Computed values

When the (110) surface of Li2O (Fm-3m) (8.2 Å film) is calculated with PW91, the CBM depth below vacuum is 1.52 eV. When Ga substituting for Fe in full-Heusler Co2FeAl (1 in 8) is calculated with DFT (PBE) (remark: doubtful: the average over energy may be far from the value at the Fermi level itself, and can even change the other way), the spin polarisation in the vicinity of the Fermi level is 10.04 %. When a neutral Ga vacancy (site 1 of 4) in Ga4B2P5Sb (P3m1) (36-atom cell) is calculated with r²SCAN+D3(BJ)-ATM, the N(E) within ~0.4 eV of E_F is 0.154 states/eV per atom. We ran DFT (PBE) on calcium fluoride (Fm-3m) and found that its atomic volume is 14.2 Å³/atom. In experiments on CaF2 (Fm-3m), the volume is 13.59 Å³/atom (diffraction).